Compound & Space group & Case & Method & Remark & Volume [Å³/atom] & experiment \\
\hline
GaAl$_2$N$_3$ & I$\bar{4}$m2 & at 1.5 GPa & PET-OMat-S (machine-learned potential) & - & 10.9 & - \\
Zr$_4$PdAu & I422 & - & HSE & - & 20.5 & - \\
cadmium germanium diarsenide & P$\bar{4}$m2 & - & LDA & - & 24.4 & - \\
RbNa2H3 & Immm & - & MACE-MPA-0 (machine-learned potential) & - & 18.5 & - \\
Ga$_5$NAs$_4$ & Imm2 & - & HSE & - & 20.1 & - \\
ScAl3N4 & P3m1 & - & SevenNet-l3i5 (machine-learned potential) & - & 11.6 & - \\
AgHg2GaTe4 & I-42m & +2.4% biaxial strain in the (001) plane & HSE & - & 33.6 & - \\
FePd2Cu & P4/mmm & -1.5% uniaxial strain along [001] & rev-vdW-DF2 & - & 13.5 & - \\
ScRhTe & F-43m & - & PET-MAD-S 1.6+D3(BJ) (machine-learned potential) & - & 20.4 & - \\
CoSc$_3$N & Pm$\bar{3}$m & - & PET-OMat-S (machine-learned potential) & - & 16.4 & - \\
Zn$_4$O$_3$S & I$\bar{4}$2m & at 12 GPa & optB88-vdW & - & 12.8 & - \\
SiGe & P4322 & +2.4% uniaxial strain along [001] & PET-OMAD-S (machine-learned potential) & - & 21.4 & - \\
BiF3 & Cmcm & - & MS2 & - & 13.7 & BiF3 (Fm-3m): volume 12.09 Å³/atom (295 K, diffraction) \\
Nb$_3$W & Pm$\bar{3}$n & - & GGA-PBEsol & - & 17.3 & - \\
TaWNb & Amm2 & - & r²SCAN & - & 17.2 & - \\
nickel monogermanide & P4/nmm & - & SCAN+rVV10 & - & 12.6 & NiGe (Pnma): volume 13.40 Å³/atom (diffraction) \\
Sr$_2$ZnPbTe$_4$ & P2/m & - & GGA-PBEsol & - & 32.3 & - \\
Cu$_2$NiPt & P4/mmm & - & r2SCAN-L & - & 12.5 & - \\
Ba2La4S5O3 & Cm & - & r²SCAN & - & 27.4 & - \\
InAl3P2As2 & Amm2 & - & MS0 & - & 23.0 & - \\
HgAsOSe & C2 & - & r²SCAN & doubtful: it relaxed to a cell whose proportions differ from the given one's by over 8% & 23.3 & - \\
Sc2ZrPt3 & Immm & - & SOGGA11 & - & 19.0 & - \\
HfPdNiAl & P6$_3$mc & - & HSE & - & 15.6 & - \\
ordered GaP$_{0.5}$Sb$_{0.5}$ & R3m & +2.4% biaxial strain in the (0001) plane & optB88-vdW & - & 26.1 & - \\
ordered Hf$_{0.25}$Zr$_{0.75}$S$_{0.25}$Se$_{1.75}$ & P3m1 & - & rVV10 & - & 25.6 & - \\
BaLaNO & R3m & +1% biaxial strain in the (10-10) plane & HSE & - & 20.0 & - \\
PtNiCoAl$_3$ & P4mm & - & MACE-MPA-0 (machine-learned potential) & - & 12.7 & - \\
IrCu & Pm$\bar{3}$m & - & LDA & - & 12.5 & - \\
ordered Mg$_{0.5}$Zn$_{0.5}$O & P4/mmm & 3 + 3 superlattice & optB88-vdW & - & 9.9 & - \\
CaYRh$_4$ & F$\bar{4}$3m & - & r²SCAN & - & 17.5 & - \\
Co$_2$AuIn & P4/mmm & - & GGA-PBEsol & - & 14.1 & - \\
TaVAu$_6$ & Cmmm & - & LDA & - & 16.3 & - \\